DFT results

We ran HSE06 on Cd4Ta2O9 (space group P-3c1, trigonal) and found that its calculated band gap is 3.88 eV. When Sr3Si2As4 (space group C2/c, monoclinic) is calculated with DD-r²SCANH with spin-orbit coupling, the calculated band gap is 1.71 eV. We ran HSE06 on byströmite (MgSb2O6) and found that its calculated band gap is 3.20 eV. In the lab, it shows an optical gap of 4.3 eV (powder, optical). When Mg2InPN4 (space group Pmn2_1, orthorhombic) is calculated with DD-r²SCANH with spin-orbit coupling, the calculated band gap is 3.95 eV. We ran r²SCAN on L21 SmCu2In (remark: 4f levels left out) and found that its calculated band gap is 0.00 eV. We ran HSE06 on Ag4HgGe2S7 (space group Cc, monoclinic) and found that its calculated band gap is 1.64 eV. We ran HSE06 on Pr2OS2 (space group P2_1/c, monoclinic) (remark: 4f levels left out) and found that its calculated band gap is 3.24 eV. We ran G0W0 with spin-orbit coupling on Cd5SeS4 (space group R3m, rhombohedral) and found that its calculated band gap is 1.89 eV. When Ba2Sc2O5 (space group Ima2) is calculated with HSE06, the calculated band gap is 4.21 eV. We ran HSE06 on La4Sn3 (space group I-43d) and found that its calculated band gap is 0.00 eV. We ran HSE06 on ZrSnO3 (space group R-3, rhombohedral) and found that its calculated band gap is 3.16 eV. When ilmenite-type NaNbO3 (space group R-3, rhombohedral) is calculated with HSE06, the calculated band gap is 5.60 eV. When NaNbO3 (Pbcm) is measured, the band gap is 3.26 eV.